MACE-MPA-0 (machine-learned potential) gives CoNiC2 in P4/mmm an enthalpy of formation of 1.28 eV/atom.

LAK predicts that MoNbSi₄ in Amm2, orthorhombic (remark: doubtful: it includes the strain energy of another functional's geometry) has an enthalpy of formation of -0.11 eV/atom.

LDA gives HfZrS4 in P-3m1 a harmonic average of the effective mass of holes over crystal directions of 0.600 m0.

PBE gives ReNiBi in F-43m a calculated electronic band gap of 0.00 eV.

r²SCAN predicts that CaO₆Sn₂Sr in P4/mmm, tetragonal (remark: without LO-TO splitting) has a highest phonon wavenumber at q = 0 (without LO–TO splitting) of 809 cm⁻¹.

GFN1-xTB (tight binding) gives CGe₇ in R3, rhombohedral a calculated electronic band gap of 0.00 eV.

LDA gives AlCNbTi in P-3m1, trigonal (remark: doubtful: the k-mesh, or the interpolation on it, may be too coarse) a density of states N(E) averaged over approximately EF ± 0.2 eV of 0.296 states/eV per atom.

AM05 gives SrMnO3 in C2221 (remark: not the ground state) a net spin moment of 0.60 μB per atom.

EAM (force field) gives Fe₇Ni in Im-3m, cubic an average volume per atom of 11.7 A^3/atom.

EAM (force field) gives FeNi₂Pt₃ in Pmmm, orthorhombic a bulk modulus B of 213 GPa.

PBE+D3(BJ) predicts that Al₃As₄In in Pm, monoclinic has an average volume per atom of 24.1 A^3/atom.

PBEsol gives marcasite-type OsP₂ in Pnnm, orthorhombic (uniaxial [100] strain of +2%) a lattice constant a of 5.196 Å, a cell length b of 5.863 Å, a unit cell dimension c of 2.892 Å, a crystallographic density Dx of 9.507 g/cm³, a mean nearest-neighbor separation of 2.292 Å and a minimum distance from Os to its nearest neighbors of 2.342 Å. Measurements on OsP2 (Pnnm) find a = 5.084, b = 5.874, c = 2.904 Å (single crystal, 120 K, single-crystal X-ray diffraction, on the paper's own axes). Measurements on unstrained OsP2 (loellingite, Pnnm) find a density of 9.531 g/cm³ (298 K).